First-principles data

PBEsol run on MgSc2SnO6 in R3, at 4 GPa finished: volume = 11.2 Å³ per atom
r2SCAN+rVV10 run on CuF3 (copper fluoride) in C2/m, #12, -0.8% equibiaxial strain in (001) finished: largest on-site spin moment = 1.206 μ_B, E_strain = 0.743 meV/atom, average of the two in-plane principal stresses (tension taken as positive) = -1.272 GPa
SCAN run on BaSiN2 in I-42d, #122, +0.8% equibiaxial strain in (110) finished: volume = 14.5 Å³ per atom; vs observed: unstrained BaSiN2 (Cmce): volume = 15.09 Å³/atom (150 K, diffraction)
PET-OMat-S (machine-learned potential) run on MnSnN2 (manganese tin nitride) in I-42d, #122, at the lattice parameters of ZnSnN2 (remark: without LO-TO splitting) finished: maximum zone-center phonon frequency (no LO-TO splitting) = 605 cm-1
HSEsol run on Sc2N in R-3m finished: near-Fermi-level density of states (DOS, window half-width ≈ 0.2 eV) = 0.552 states/eV per atom, Fermi-surface average of vF = 3.748 10⁵ m/s, G_VRH = 64.84 GPa, Young's modulus E in the Hill approximation = 163.4 GPa, C11 = 273.4 GPa, C12 = 70.36 GPa
HSE06 run on orthorhombic GeSe finished: calculated smallest valence-to-conduction band gap at the same k-point = 1.430 eV; vs observed: smallest direct gap = 1.15 eV (single crystal, room-temperature absorption)
PBEsol+DMFT run on β-MoGe2 finished: largest paramagnetic-state d-shell local moment at long times = 0.062 μ_B, largest equal-time local magnetic moment of any d shell = 1.711 μ_B, QP mass enhancement = 1.067
PBEsol run on intermetallic Nb4Mo in I4/m, #87 finished: K0 = 198 GPa
PET-OMat-S (machine-learned potential) run on InGa3AlN5 (indium gallium aluminum nitride) in R3m, #160 finished: volume = 12.4 Å³ per atom
PBEsol run on half-Heusler TaRhSn finished: Poisson's ratio (Hill) = 0.321, longitudinal wave velocity of the polycrystalline aggregate = 4.921 km/s, polycrystalline shear wave velocity = 2.526 km/s, θD from elastic constants = 314.9 K
PBEsol+D3(BJ) run on GaAl3P2Bi2 in R3m, +1.5% biaxial strain in the (0001) plane finished: volume = 25.4 Å³ per atom
PBEsol run on LaAlCO in R-3m finished: enthalpy of formation = -1.45 eV per atom
MACE-MPA-0 (machine-learned potential) run on intermetallic La2PdCu in P4/mmm, #123 finished: wavenumber of the lowest-lying optical phonon at the Brillouin zone centre (negative if imaginary) = 40.95 cm-1
PBE0+SOC run on Cd5SSe3Te in R3m, #160, [11-20] axis strained uniaxially by +1.2% finished: volume = 29.5 Å³ per atom
TPSS run on intermetallic Ni2In in Fd-3m, #227 finished: volume = 13.6 Å³ per atom; vs observed: Ni2In (P63/mmc): volume = 12.97 Å³/atom (diffraction)
r2SCAN run on Ti3N4 (titanium nitride) in C2/m, #12 finished: enthalpy of formation = -1.69 eV per atom
HSE06 run on Heusler Co2MnSb in Fm-3m, #225, under an applied pressure of 6 GPa finished: volume = 13.0 Å³ per atom
r2SCAN+D3(BJ)-ATM run on Zn2Hg3STe4 in Cm, #8 finished: volume = 30.1 Å³ per atom
SevenNet-l3i5 (machine-learned potential) run on AlBPSb in P3m1, #156, -1% equibiaxial strain in (0001) finished: E_strain = 1.890 meV/atom, average of the two in-plane principal stresses (tension taken as positive) = -1.589 GPa
r2SCAN+D3(BJ) run on Na3WO3F3 in R3 finished: volume = 12.9 Å³ per atom
HSE06 run on BaSrSe2O8 in R-3, #148 finished: C13 = 30.01 GPa, C33 = 45.02 GPa, C44 = 28.34 GPa, Poisson's ratio (Hill) = 0.308, longitudinal wave velocity of the polycrystalline aggregate = 3.809 km/s, polycrystalline shear wave velocity = 2.008 km/s
HSE06 run on NaSr2LaSe4 (sodium strontium lanthanum selenide) in P2/m, #10 finished: volume = 29.5 Å³ per atom
PBEsol run on MoSi (molybdenum silicide) in P213, #198 finished: near-Fermi-level density of states (DOS, window half-width ≈ 0.2 eV) = 0.668 states/eV per atom
HSE06+D3 run on AuPS2 in Cm, #8, [001] axis strained uniaxially by +0.8% finished: cell parameter a = 11.63 angstrom, cell parameter along the b axis = 3.575 angstrom, unit-cell edge length c = 4.346 angstrom, ρ = 5.484 g/cc, mean nearest-neighbor separation = 2.081 angstrom, shortest S–neighbor distance in the first coordination shell = 1.924 angstrom